Relaxed structures from a DFT study of Al on La's site in La2O3 (Ia-3)

They can include metastable forms and reference structures, such as a clean host or a free molecule. Learned potentials proposed many of the starting structures, and made any amorphous part.

A periodic cell (AlLa31O48, charge -1, atomic moments summing to 0.4 μB), relaxed in r2SCAN with forces of up to 0.22 eV/Å left:
80
Lattice="0 0 -11.3787 0 11.3787 0 11.3787 0 0" pbc="T T T"
La 2.895 8.899 -11.365
La 2.737 3.138 -11.328
La 5.649 5.689 -11.334
La 8.5 8.225 -11.337
La 5.63 11.32 -11.309
O 7.232 4.218 -10.22
O 1.585 7.23 -10.224
O 9.855 9.957 -10.22
O 4.79 9.489 -10.144
O 3.777 1.244 -9.928
O 10.087 1.654 -9.937
O 1.09 4.223 -9.939
O 6.901 7.201 -9.888
O 7.081 1.15 -9.789
O 4.163 4.467 -9.78
O 9.95 6.907 -9.774
O 1.646 10.407 -9.698
Al 2.329 0.566 -9.117
La 0.044 8.583 -8.871
La 5.632 2.801 -8.81
La 8.858 0.018 -8.553
La 2.491 5.713 -8.539
La 8.209 5.687 -8.531
La 0.026 2.837 -8.29
La 5.659 8.566 -8.17
O 1.681 1.055 -7.53
O 9.944 4.511 -7.294
O 4.213 6.792 -7.289
O 7.199 10.238 -7.291
O 6.896 4.117 -7.191
O 1.13 7.274 -7.166
O 10.236 9.797 -7.184
O 9.869 1.451 -6.877
O 4.805 1.857 -6.895
O 1.593 4.201 -6.886
O 7.28 7.144 -6.832
O 4.334 9.712 -6.555
La 2.909 2.494 -5.746
La 8.537 3.158 -5.711
La 5.685 5.654 -5.707
La 11.374 5.682 -5.708
La 2.88 8.187 -5.678
La 8.536 8.871 -5.699
La 0.056 11.335 -5.748
La 5.682 11.373 -5.716
O 7.334 1.461 -4.478
O 4.073 4.202 -4.519
O 9.801 7.166 -4.535
O 1.576 9.892 -4.536
O 1.138 1.575 -4.326
O 10.193 4.122 -4.247
O 4.546 7.209 -4.198
O 6.913 9.771 -4.184
O 9.962 10.258 -4.156
O 4.216 1.149 -4.077
O 7.144 4.515 -4.118
O 1.442 6.823 -4.068
La 5.676 2.819 -3.172
La -0.001 8.55 -3.169
La 8.827 5.715 -2.862
La 2.505 11.375 -2.882
La 3.172 5.661 -2.828
La 8.205 11.368 -2.829
La 11.36 2.863 -2.565
La 5.678 8.529 -2.514
O 9.92 1.2 -1.596
O 1.437 4.514 -1.558
O 7.124 6.851 -1.557
O 4.212 10.241 -1.611
O 6.802 1.549 -1.454
O 10.164 7.318 -1.469
O 4.501 4.056 -1.423
O 1.135 9.831 -1.435
O 1.585 1.5 -1.282
O 9.768 4.264 -1.189
O 4.068 7.146 -1.163
O 7.242 9.931 -1.112
La 0.019 0.117 -0.007
La 8.457 2.544 -0.029
La 11.356 5.753 -0.028

A periodic cell (AlLa31O48, charge +1, atomic moments summing to 0.9 μB), relaxed in r2SCAN with forces of up to 0.17 eV/Å left:
80
Lattice="0 0 -11.3787 0 11.3787 0 11.3787 0 0" pbc="T T T"
La 0.035 0.045 -11.362
La 8.512 2.521 -11.371
La 5.675 5.668 -11.353
La 11.366 5.697 -11.374
La 8.537 8.22 -11.357
La 2.837 8.878 -11.369
La 5.633 0.01 -11.319
La 2.815 3.117 -11.314
O 7.268 4.231 -10.213
O 1.582 7.189 -10.199
O 9.856 9.936 -10.206
O 4.648 9.621 -9.98
O 10.206 1.6 -9.907
O 1.154 4.114 -9.919
O 6.853 7.281 -9.878
O 3.741 1.209 -9.834
O 7.113 1.15 -9.78
O 4.205 4.478 -9.765
O 9.943 6.901 -9.774
O 1.639 10.428 -9.706
La 0.041 8.571 -8.857
La 5.654 2.808 -8.792
Al 2.788 0.083 -8.724
La 8.871 0 -8.533
La 2.514 5.69 -8.539
La 8.23 5.678 -8.524
La 0.068 2.798 -8.222
La 5.725 8.516 -8.211
O 3.801 10.334 -7.654
O 1.731 1.004 -7.523
O 9.953 4.474 -7.299
O 4.21 6.91 -7.264
O 7.14 10.215 -7.254
O 6.905 4.146 -7.184
O 10.22 9.777 -7.163
O 1.143 7.252 -7.141
O 9.881 1.431 -6.862
O 1.607 4.195 -6.87
O 4.864 1.915 -6.826
O 7.274 7.144 -6.826
La 5.726 0.08 -5.715
La 2.904 2.5 -5.722
La 8.536 3.151 -5.717
La 11.355 5.647 -5.7
La 5.685 5.66 -5.697
La 2.789 8.148 -5.685
La 8.529 8.863 -5.673
La 0.06 11.326 -5.735
O 1.645 9.892 -4.558
O 7.278 1.418 -4.537
O 4.074 4.219 -4.486
O 9.801 7.144 -4.515
O 1.161 1.546 -4.288
O 10.193 4.088 -4.237
O 1.49 6.857 -4.157
O 4.507 7.289 -4.242
O 6.848 9.799 -4.206
O 4.227 1.098 -4.091
O 7.135 4.5 -4.119
O 9.961 10.229 -4.124
La 5.67 2.829 -3.17
La 11.371 8.525 -3.166
La 3.167 5.669 -2.811
La 8.834 5.68 -2.843
La 2.513 11.373 -2.844
La 8.199 11.364 -2.816
La 11.373 2.833 -2.536
La 5.669 8.539 -2.495
O 9.922 1.16 -1.571
O 7.138 6.858 -1.556
O 1.464 4.503 -1.547
O 10.201 7.28 -1.465
O 4.21 10.23 -1.539
O 6.813 1.563 -1.441
O 4.51 4.056 -1.417
O 1.137 9.792 -1.434
O 1.595 1.475 -1.186
O 9.793 4.224 -1.169
O 4.086 7.152 -1.145
O 7.222 9.945 -1.088

A periodic cell (AlLa31O48, charge +3, atomic moments summing to 0.9 μB), relaxed in r2SCAN with forces of up to 0.32 eV/Å left:
80
Lattice="0 0 -11.3787 0 11.3787 0 11.3787 0 0" pbc="T T T"
La 8.485 2.539 -11.367
La 2.777 3.18 -11.371
La 5.663 5.672 -11.377
O 7.229 4.229 -10.206
O 1.51 7.24 -10.214
O 9.963 9.926 -10.207
O 10.197 1.602 -9.95
O 1.143 4.138 -9.932
O 6.755 7.364 -9.928
O 4.205 9.737 -9.904
O 7.092 1.136 -9.818
O 4.203 4.454 -9.786
O 9.853 6.86 -9.755
O 3.859 1.197 -9.719
O 2.993 10.435 -9.58
La 5.678 2.832 -8.814
La 11.272 8.407 -8.811
La 2.512 5.695 -8.54
La 8.165 5.669 -8.521
La 8.879 11.377 -8.54
La 0.048 2.808 -8.239
La 5.678 8.545 -8.157
Al 3.376 0.331 -8.059
O 1.746 0.897 -7.492
O 9.914 4.495 -7.322
O 4.198 6.916 -7.281
O 7.149 10.217 -7.275
O 6.809 4.057 -7.162
O 1.139 7.25 -7.16
O 10.206 9.762 -7.179
O 4.459 1.538 -7.148
O 3.992 10.228 -7.081
O 9.89 1.434 -6.891
O 1.59 4.183 -6.889
O 7.221 7.165 -6.87
La 0.06 11.316 -5.753
La 5.697 0.007 -5.683
La 2.849 2.527 -5.67
La 8.556 3.142 -5.709
La 5.666 5.7 -5.684
La 11.368 5.668 -5.705
La 2.802 8.249 -5.719
La 8.526 8.862 -5.689
O 7.283 1.452 -4.524
O 4.095 4.215 -4.543
O 9.787 7.149 -4.546
O 1.598 9.914 -4.5
O 1.147 1.581 -4.29
O 4.494 7.309 -4.265
O 10.202 4.104 -4.249
O 6.838 9.795 -4.218
O 4.233 1.165 -4.106
O 7.137 4.529 -4.136
O 1.458 6.864 -4.141
O 9.924 10.23 -4.142
La 5.679 2.856 -3.174
La 11.342 8.523 -3.196
La 2.52 0.023 -2.869
La 3.136 5.654 -2.896
La 8.83 5.699 -2.867
La 8.189 11.36 -2.868
La 11.358 2.879 -2.568
La 5.687 8.513 -2.543
O 9.907 1.157 -1.585
O 1.439 4.522 -1.56
O 7.134 6.862 -1.565
O 4.2 10.184 -1.564
O 10.196 7.274 -1.456
O 6.775 1.548 -1.431
O 4.489 4.07 -1.437
O 1.108 9.817 -1.422
O 1.58 1.477 -1.181
O 9.76 4.214 -1.183
O 4.065 7.117 -1.217
O 7.206 9.954 -1.084
La 2.77 8.714 -0.215
La 11.3 0.115 -0.106
La 5.662 0.027 -0.046
La 11.311 5.663 -0.011
La 8.513 8.221 -0.012

A periodic cell (AlLa31O48, charge +3, atomic moments summing to 0.9 μB), relaxed in r2SCAN with forces of up to 0.45 eV/Å left:
80
Lattice="0 0 -11.3787 0 11.3787 0 11.3787 0 0" pbc="T T T"
La 0.021 0.048 -11.341
La 2.828 8.9 -11.345
O 7.307 4.295 -10.222
O 1.6 7.177 -10.227
O 9.849 9.95 -10.217
O 1.139 4.127 -9.957
O 7.143 1.204 -9.872
O 10.227 1.591 -9.917
O 6.728 7.401 -9.935
O 4.215 4.347 -9.814
O 9.883 6.887 -9.829
O 4.545 10.238 -9.825
O 4.049 0.175 -9.468
O 1.644 10.214 -9.445
La 5.808 2.896 -8.827
La 11.374 8.513 -8.826
La 8.859 0.002 -8.539
La 2.515 5.659 -8.549
La 8.225 5.742 -8.54
La 0.038 2.825 -8.24
La 5.671 8.543 -8.177
Al 2.687 11.02 -8.23
O 1.738 0.919 -7.438
O 9.934 4.507 -7.335
O 4.212 6.881 -7.313
O 7.086 10.23 -7.286
O 6.884 4.146 -7.206
O 1.14 7.207 -7.166
O 10.19 9.79 -7.17
O 3.675 10.05 -7.106
O 4.752 1.809 -7.011
O 9.893 1.448 -6.881
O 1.589 4.16 -6.895
O 7.203 7.216 -6.886
La 2.862 2.506 -5.707
La 8.559 3.157 -5.733
La 5.66 5.706 -5.707
La 11.374 5.662 -5.693
La 2.773 8.201 -5.722
La 8.533 8.87 -5.691
La 0.046 11.316 -5.718
La 5.653 11.369 -5.705
O 7.247 1.439 -4.621
O 4.075 4.243 -4.548
O 9.786 7.148 -4.543
O 1.596 9.893 -4.479
O 1.168 1.561 -4.272
O 4.513 7.323 -4.253
O 10.2 4.072 -4.247
O 7.143 4.533 -4.17
O 6.851 9.822 -4.229
O 4.218 1.14 -4.111
O 1.445 6.842 -4.116
O 9.949 10.228 -4.14
La 5.686 2.878 -3.239
La 11.373 8.522 -3.166
La 8.266 0.04 -2.937
La 3.175 5.734 -2.867
La 8.837 5.697 -2.868
La 2.526 11.37 -2.842
La 0 2.842 -2.559
La 5.675 8.552 -2.526
O 9.986 1.145 -1.565
O 1.487 4.521 -1.573
O 7.124 6.879 -1.583
O 6.913 1.664 -1.528
O 4.509 4.11 -1.478
O 10.175 7.3 -1.472
O 4.248 10.257 -1.499
O 1.189 9.759 -1.356
O 9.825 4.245 -1.208
O 7.289 10.009 -1.177
O 1.664 1.457 -1.125
O 4.075 7.209 -1.125
La 5.85 0.094 -0.187
La 2.747 3.28 -0.091
La 8.601 2.583 -0.017
La 5.679 5.704 -0.018
La 11.354 5.741 -0.02
La 8.533 8.248 -0.009

A periodic cell (AlLa31O48, charge +2), relaxed in r2SCAN with forces of up to 0.36 eV/Å left:
80
Lattice="0 0 -11.3787 0 11.3787 0 11.3787 0 0" pbc="T T T"
La 8.507 2.532 -11.365
O 4.38 1.732 -10.635
O 7.223 4.227 -10.232
O 1.511 7.255 -10.196
O 9.971 9.917 -10.199
O 10.228 1.578 -9.93
O 1.098 4.13 -9.907
O 6.741 7.379 -9.918
O 7.171 1.124 -9.792
O 4.174 4.574 -9.782
O 4.237 9.911 -9.794
O 9.852 6.856 -9.736
O 2.908 10.556 -9.426
La 5.612 2.785 -8.945
La 11.275 8.41 -8.796
La 8.129 5.647 -8.531
La 2.474 5.681 -8.542
La 8.874 11.357 -8.54
La 0.008 2.807 -8.227
La 5.647 8.511 -8.146
Al 3.189 11.359 -7.791
O 1.631 0.708 -7.365
O 4.323 1.312 -7.374
O 9.894 4.47 -7.34
O 4.168 6.886 -7.263
O 7.122 10.187 -7.284
O 6.781 4.043 -7.16
O 1.094 7.218 -7.137
O 10.185 9.737 -7.146
O 9.858 1.422 -6.876
O 1.568 4.124 -6.878
O 7.198 7.14 -6.866
O 3.921 10.035 -6.84
La 2.847 2.48 -5.698
La 8.51 3.136 -5.724
La 11.341 5.64 -5.687
La 5.641 5.654 -5.702
La 2.777 8.19 -5.669
La 8.515 8.819 -5.684
La 0.001 11.3 -5.68
La 5.729 11.368 -5.688
O 7.26 1.44 -4.565
O 4.061 4.177 -4.57
O 9.769 7.116 -4.525
O 1.563 9.89 -4.454
O 1.168 1.591 -4.298
O 10.168 4.076 -4.253
O 6.82 9.794 -4.25
O 4.229 1.153 -4.151
O 4.495 7.272 -4.241
O 7.116 4.511 -4.127
O 1.416 6.837 -4.125
O 9.902 10.174 -4.107
La 5.676 2.845 -3.164
La 11.339 8.503 -3.151
La 2.525 0.003 -2.851
La 3.145 5.679 -2.882
La 8.203 11.363 -2.862
La 8.813 5.671 -2.848
La 11.367 2.87 -2.563
La 5.681 8.529 -2.533
O 9.938 1.134 -1.576
O 1.404 4.567 -1.624
O 7.131 6.864 -1.566
O 4.207 10.182 -1.572
O 6.889 1.577 -1.49
O 4.508 4.176 -1.52
O 10.174 7.265 -1.439
O 1.143 9.8 -1.375
O 1.556 1.482 -1.214
O 9.772 4.211 -1.175
O 4.049 7.173 -1.169
O 7.296 9.915 -1.179
La 11.334 0.113 -0.092
La 2.83 8.801 -0.093
La 5.681 0.07 -0.034
La 2.828 3.207 -0.041
La 5.65 5.691 -0.002
La 11.327 5.669 -0.007
La 8.51 8.229 -0.009

A periodic cell (AlLa31O48), relaxed in r2SCAN:
80
Lattice="0 0 -11.3787 0 11.3787 0 11.3787 0 0" pbc="T T T"
La 8.535 2.497 -11.364
La 5.715 5.636 -11.369
La 11.372 5.675 -11.352
La 8.575 8.209 -11.365
La 0.085 0.05 -11.318
La 2.826 3.126 -11.315
O 7.293 4.213 -10.212
O 1.599 7.151 -10.22
O 9.921 9.92 -10.214
O 4.502 9.729 -9.987
O 10.223 1.573 -9.905
O 1.188 4.106 -9.915
O 6.855 7.285 -9.918
O 3.96 1.041 -9.798
O 7.145 1.116 -9.815
O 4.231 4.432 -9.761
O 9.959 6.891 -9.765
O 1.802 10.3 -9.648
Al 3.407 10.865 -9.005
La 5.679 2.761 -8.783
La 0.089 8.572 -8.846
La 2.532 5.68 -8.527
La 8.219 5.694 -8.52
La 8.872 11.362 -8.535
La 0.017 2.835 -8.182
La 5.702 8.539 -8.235
O 3.917 10.222 -7.372
O 4.22 6.915 -7.29
O 7.135 10.209 -7.283
O 6.903 4.164 -7.184
O 9.927 4.542 -7.247
O 10.227 9.776 -7.17
O 1.352 1.296 -7.14
O 1.177 7.286 -7.144
O 9.741 1.442 -6.861
O 4.866 1.946 -6.811
O 1.621 4.272 -6.848
O 7.245 7.165 -6.842
La 5.638 0.049 -5.757
La 0.033 0.015 -5.722
La 2.844 2.474 -5.736
La 8.516 3.163 -5.702
La 0.007 5.681 -5.685
La 5.655 5.663 -5.715
La 2.816 8.244 -5.727
La 8.527 8.871 -5.69
O 7.264 1.438 -4.525
O 4.073 4.238 -4.481
O 9.792 7.149 -4.516
O 1.618 9.909 -4.537
O 4.51 7.314 -4.268
O 1.156 1.558 -4.166
O 10.222 4.091 -4.214
O 6.838 9.795 -4.232
O 4.214 1.087 -4.082
O 7.126 4.528 -4.113
O 1.491 6.888 -4.135
O 9.907 10.205 -4.091
La 5.66 2.813 -3.206
La 11.367 8.545 -3.179
La 8.202 11.371 -2.854
La 3.164 5.665 -2.847
La 8.86 5.672 -2.841
La 2.511 11.371 -2.85
La 0.011 2.828 -2.503
La 5.707 8.515 -2.527
O 7.172 6.837 -1.559
O 4.236 10.183 -1.593
O 9.959 1.125 -1.538
O 6.826 1.573 -1.452
O 1.492 4.494 -1.521
O 10.231 7.261 -1.459
O 4.515 4.032 -1.413
O 1.145 9.784 -1.419
O 4.131 7.104 -1.177
O 1.639 1.457 -1.127
O 9.793 4.215 -1.149
O 7.273 9.917 -1.124
La 2.853 8.791 -0.076
La 5.684 11.361 -0.015

A periodic cell (AlLa31O48, charge -2), relaxed in r2SCAN with forces of up to 0.18 eV/Å left:
80
Lattice="0 0 -11.3787 0 11.3787 0 11.3787 0 0" pbc="T T T"
La 8.518 2.516 -11.374
La 5.667 5.717 -11.337
La 8.52 8.197 -11.343
La 2.906 8.896 -11.315
La 5.691 11.345 -11.303
O 4.34 1.65 -10.524
O 7.273 4.22 -10.23
O 1.585 7.194 -10.195
O 9.831 9.895 -10.205
O 4.728 9.555 -10.053
O 10.223 1.601 -9.928
O 1.134 4.119 -9.922
O 6.903 7.221 -9.879
O 7.205 1.136 -9.761
O 4.204 4.549 -9.78
O 9.942 6.823 -9.776
O 1.488 10.436 -9.751
La 5.652 2.78 -8.887
La 0.007 8.491 -8.8
La 2.5 5.675 -8.525
La 8.197 5.671 -8.518
La 8.899 11.361 -8.522
La 0.009 2.841 -8.231
La 5.663 8.575 -8.144
Al 2.026 10.872 -8.119
O 1.517 1.087 -7.517
O 9.94 4.505 -7.262
O 4.184 6.809 -7.29
O 7.221 10.238 -7.287
O 6.894 4.127 -7.167
O 1.062 7.136 -7.156
O 10.176 9.735 -7.127
O 4.739 1.79 -6.977
O 1.6 4.153 -6.851
O 9.847 1.437 -6.835
O 7.274 7.133 -6.823
O 4.537 9.608 -6.338
La 5.736 0.026 -5.712
La 2.917 2.458 -5.736
La 8.522 3.157 -5.703
La 5.655 5.665 -5.707
La 2.804 8.278 -5.749
La 8.514 8.829 -5.662
La 0.018 11.29 -5.656
La 0.018 5.631 -5.65
O 7.341 1.476 -4.469
O 4.076 4.186 -4.535
O 9.796 7.117 -4.502
O 1.574 9.89 -4.41
O 1.164 1.546 -4.271
O 10.186 4.067 -4.21
O 4.55 7.203 -4.193
O 6.937 9.794 -4.168
O 4.241 1.155 -4.059
O 7.139 4.521 -4.107
O 1.451 6.838 -4.088
O 9.958 10.187 -4.09
La 5.697 2.832 -3.147
La 0.015 8.502 -3.126
La 3.192 5.7 -2.856
La 8.841 5.675 -2.836
La 2.544 11.371 -2.82
La 8.225 11.365 -2.816
La 0.018 2.839 -2.533
La 5.684 8.538 -2.537
O 9.944 1.174 -1.587
O 1.448 4.537 -1.613
O 7.14 6.844 -1.569
O 4.235 10.212 -1.587
O 6.896 1.575 -1.464
O 4.548 4.15 -1.477
O 10.195 7.258 -1.44
O 1.155 9.791 -1.407
O 1.574 1.471 -1.183
O 9.803 4.225 -1.159
O 7.317 9.89 -1.162
O 4.074 7.174 -1.144
La 11.377 0.022 -0.016
La 2.876 3.163 -0.01
La 0.015 5.695 -0.003

A periodic cell (AlLa31O48, charge +1, atomic moments summing to 0.9 μB), relaxed in r2SCAN with forces of up to 0.13 eV/Å left:
80
Lattice="0 0 -11.3787 0 11.3787 0 11.3787 0 0" pbc="T T T"
La 5.665 5.685 -11.359
La 11.363 5.708 -11.376
La 8.533 8.231 -11.357
La 2.875 8.874 -11.363
La 0.052 0.053 -11.34
La 2.793 3.152 -11.34
La 5.666 11.353 -11.347
O 7.254 4.227 -10.226
O 1.595 7.183 -10.202
O 4.854 9.447 -10.201
O 9.873 9.94 -10.209
O 10.213 1.599 -9.901
O 1.147 4.118 -9.924
O 6.878 7.253 -9.867
O 7.128 1.148 -9.803
O 4.195 4.457 -9.781
O 9.942 6.891 -9.78
O 3.794 1.084 -9.702
O 1.7 10.373 -9.608
La 0.051 8.569 -8.851
La 5.668 2.803 -8.828
Al 2.812 0.009 -8.556
La 2.509 5.685 -8.534
La 8.217 5.69 -8.533
La 8.868 11.376 -8.534
La 0.055 2.809 -8.218
La 5.681 8.565 -8.223
O 1.704 1.002 -7.479
O 3.79 10.3 -7.412
O 9.942 4.489 -7.302
O 4.194 6.923 -7.287
O 7.125 10.232 -7.261
O 6.886 4.13 -7.197
O 10.216 9.783 -7.166
O 1.147 7.262 -7.144
O 9.873 1.441 -6.863
O 4.853 1.921 -6.853
O 1.593 4.196 -6.863
O 7.252 7.151 -6.837
La 5.667 0.037 -5.716
La 2.885 2.502 -5.712
La 8.53 3.149 -5.709
La 5.661 5.68 -5.712
La 11.36 5.674 -5.696
La 2.792 8.215 -5.719
La 8.524 8.863 -5.689
La 0.052 11.331 -5.726
O 7.261 1.429 -4.553
O 4.064 4.228 -4.503
O 9.79 7.149 -4.515
O 1.615 9.9 -4.533
O 1.144 1.57 -4.28
O 4.503 7.314 -4.267
O 10.194 4.094 -4.235
O 1.473 6.872 -4.151
O 6.838 9.799 -4.226
O 4.213 1.125 -4.089
O 7.13 4.521 -4.134
O 9.946 10.228 -4.128
La 5.671 2.835 -3.182
La 11.372 8.536 -3.162
La 8.201 0.001 -2.843
La 3.154 5.689 -2.841
La 8.833 5.687 -2.842
La 2.504 11.376 -2.846
La 11.367 2.839 -2.53
La 5.665 8.549 -2.506
O 9.944 1.149 -1.56
O 7.129 6.864 -1.555
O 4.21 10.256 -1.585
O 6.832 1.577 -1.46
O 1.473 4.5 -1.541
O 10.191 7.287 -1.458
O 4.501 4.063 -1.421
O 1.139 9.805 -1.411
O 1.613 1.477 -1.164
O 9.793 4.229 -1.171
O 4.068 7.15 -1.178
O 7.257 9.95 -1.133
La 8.52 2.518 -0.003

A periodic cell (AlLa63O96), relaxed in r2SCAN:
160
Lattice="-11.3787 -11.3787 0 -11.3787 0 -11.3787 0 -11.3787 -11.3787" pbc="T T T"
O -12.864 -12.82 -21.594
O -15.896 -15.482 -21.296
O -18.544 -18.309 -21.16
La -14.542 -17.069 -19.914
La -13.857 -11.377 -19.913
La -17.048 -14.221 -19.575
La -11.303 -8.565 -19.591
O -9.658 -10.365 -18.853
O -18.524 -15.913 -18.67
O -15.576 -12.525 -18.651
O -15.851 -18.603 -18.568
O -12.507 -12.974 -18.542
O -17.889 -20.814 -18.184
O -21.151 -18.559 -18.238
O -15.48 -15.596 -18.219
O -12.863 -9.934 -18.232
La -17.121 -22.713 -17.124
La -14.239 -19.588 -17.083
La -22.751 -17.073 -17.072
La -17.07 -17.091 -17.085
La -19.903 -14.557 -17.067
La -14.206 -13.891 -17.067
La -17.057 -11.378 -17.065
La -11.294 -11.422 -17.104
La -8.472 -8.876 -17.085
O -15.488 -21.317 -15.919
O -18.668 -18.53 -15.884
O -12.948 -15.604 -15.902
O -9.749 -12.85 -15.902
O -15.469 -9.912 -15.912
O -12.537 -18.652 -15.603
O -18.215 -15.478 -15.617
O -15.888 -12.961 -15.599
O -10.222 -9.814 -15.645
O -12.536 -7.272 -15.607
O -15.606 -18.236 -15.494
O -21.295 -15.905 -15.487
O -9.886 -15.884 -15.52
O -12.796 -12.523 -15.51
O -7.165 -10.262 -15.444
La -17.071 -19.925 -14.567
La -11.37 -14.222 -14.549
La -19.579 -17.066 -14.224
La -13.9 -17.066 -14.224
La -14.551 -11.376 -14.212
La -8.863 -11.375 -14.2
La -3.172 -11.379 -14.236
La -13.892 -5.688 -14.224
La -11.37 -19.911 -13.898
La -17.07 -14.209 -13.881
La -5.683 -14.223 -13.892
La -11.378 -8.538 -13.9
O -15.605 -15.898 -12.954
O -18.543 -12.492 -13.004
O -12.842 -10.217 -12.96
O -9.915 -6.851 -12.96
O -12.795 -21.611 -12.936
O -9.885 -18.25 -12.927
O -7.146 -12.545 -12.947
O -12.537 -15.481 -12.843
O -10.22 -12.969 -12.829
O -21.603 -12.941 -12.804
O -15.936 -9.801 -12.834
O -4.509 -9.794 -12.848
O -6.836 -7.276 -12.832
O -12.536 -4.102 -12.841
O -18.666 -15.602 -12.563
O -12.948 -18.528 -12.547
O -7.267 -15.619 -12.542
O -15.487 -12.817 -12.527
O -4.089 -12.843 -12.534
O -9.8 -9.907 -12.532
O -12.958 -7.153 -12.533
La -11.373 -17.058 -11.377
La -17.07 -17.045 -11.364
La -14.238 -14.546 -11.362
La -19.851 -13.878 -11.364
La -8.523 -13.894 -11.371
La -11.385 -11.376 -11.37
La -5.677 -11.378 -11.379
La -14.251 -8.868 -11.377
La -2.827 -8.863 -11.38
La -8.525 -8.197 -11.38
La -17.059 -5.716 -11.363
La -11.371 -5.679 -11.377
La -14.199 -3.164 -11.371
La -8.549 -19.629 -11.323
La -17.117 -11.425 -11.322
La -22.673 -11.333 -11.344
O -17.891 -13.322 -10.262
O -9.777 -15.609 -10.214
O -12.962 -12.838 -10.212
O -7.26 -9.912 -10.224
O -15.488 -7.16 -10.22
O -4.101 -7.159 -10.228
O -9.772 -4.195 -10.208
O -10.211 -18.661 -9.928
O -15.853 -15.533 -9.879
O -6.836 -12.961 -9.909
O -12.554 -9.793 -9.911
O -1.128 -9.78 -9.905
O -10.212 -7.259 -9.915
O -12.82 -15.903 -9.794
O -9.909 -12.536 -9.791
O -15.644 -10.232 -9.789
O -4.198 -10.229 -9.794
O -7.146 -6.839 -9.777
O -12.804 -4.492 -9.784
O -18.957 -10.278 -9.707
O -9.656 -1.013 -9.593
La -11.374 -14.222 -8.861
La -5.671 -8.532 -8.872
La -11.305 -2.811 -8.857
La -17.1 -8.595 -8.784
La -8.853 -17.073 -8.53
Al -19.901 -11.379 -8.534
La -13.907 -11.378 -8.536
La -8.192 -11.377 -8.534
La -8.855 -5.684 -8.537
La -3.163 -5.687 -8.531
La -5.721 -2.783 -8.285
La -11.375 -8.534 -8.209
O -7.58 -1.1 -7.359
O -15.645 -12.521 -7.28
O -9.909 -10.22 -7.278
O -12.819 -6.852 -7.275
O -1.424 -6.884 -7.286
O -7.168 -4.444 -7.288
O -10.209 -15.496 -7.156
O -12.553 -12.961 -7.159
O -6.834 -9.794 -7.159
O -4.517 -7.274 -7.151
O -10.212 -4.094 -7.142
O -12.963 -9.916 -6.858
O -9.779 -7.147 -6.854
O -7.26 -12.842 -6.846
O -4.111 -4.218 -6.849
La -14.253 -13.887 -5.695
La -11.386 -11.377 -5.699
La -8.523 -8.861 -5.699
La -2.82 -8.212 -5.697
La -11.374 -5.696 -5.692
La -5.684 -5.662 -5.706
La -8.551 -3.124 -5.746
O -9.802 -12.848 -4.537
O -7.272 -7.134 -4.524
O -1.582 -4.222 -4.537
O -6.862 -4.055 -4.264
O -10.22 -9.785 -4.239
O -4.556 -1.577 -4.234
O -12.844 -12.537 -4.11
O -7.148 -10.208 -4.122
O -4.221 -6.837 -4.122
La -11.379 -14.217 -3.172
La -5.684 -8.531 -3.176
La -8.863 -11.38 -2.869
La -8.2 -5.686 -2.844
O -4.22 -4.539 -1.57
O -6.861 -7.319 -1.426
O -9.747 -9.905 -1.167
